Cr5CuSe8 in F-43m, No. 216, biaxial ε_∥ = -1.2%, (001) plane / DFT-r2SCAN / DOS within ~0.4 eV of E_F 0.268 states/eV per atom / DOS spin polarization near E_F 89.13 % / maximum atom-resolved spin moment 3.559 μB / strain energy 1.116 meV per atom / average in-plane stress (tensile positive) -0.862 GPa
Cu3AsSeS3 in Cm / mBEEF / DOS within ~0.4 eV of E_F 0.213 states/eV per atom
C8H8OS2 in P-1, No. 2 / HSE06+D3 / average volume per atom 10.6 A^3/atom; vs experimental value: volume 10.56 Å³/atom (123 K, diffraction)
1T''-VTe2 / r2SCAN+D3(BJ) / DOS within ~0.2 eV of E_F 0.508 states/eV per atom
Zn2Pt2Sc in P4/mmm, No. 123, same cell size and shape as LaPt2Zn2 / DFT-PBEsol / elastic constant C33 214.0 GPa / elastic constant C44 3.50 GPa / Voigt-Reuss-Hill Poisson ratio ν_VRH 0.416
V3Ca2O8 in C2/m, No. 12, (001) biaxial strain, ε_∥ = +1.5%, ε_⊥ = 0 / HISS / maximum atom-resolved spin moment 0.855 μB
Pd2Pt2Ba2P3 in I-4m2, No. 119, same cell size and shape as Ca2Pt2Pd2P3 / AM05 / calculated bandgap energy 0.00 eV
InAl2As3 in Cmc21, No. 36, uniaxial ε_[001] = +1.5%, ε_⊥ = 0 / sX-LDA / calculated bandgap energy 1.45 eV
CH2ClI in Pna21, No. 33, under an applied pressure of 2 GPa / PET-MAD-S 1.6+D3(BJ) (machine-learned potential) (remark: without LO-TO splitting) / ω_max(Γ) 3205 cm-1
tetragonal TiCaO3 / rigid-ion Morse (force field) / average volume per atom 11.3 A^3/atom; vs experimental value: volume 11.76 Å³/atom (298 K, diffraction)
NiBa4AsO8 in Cmmm, No. 65, same cell size and shape as Ba4NiSbO8 / DFT-PBEsol / maximum atom-resolved spin moment 0.791 μB
MnLiNaS2 in Cm, No. 8 / DFT-HSE06 / elastic-constant Debye temperature T_D 357.9 K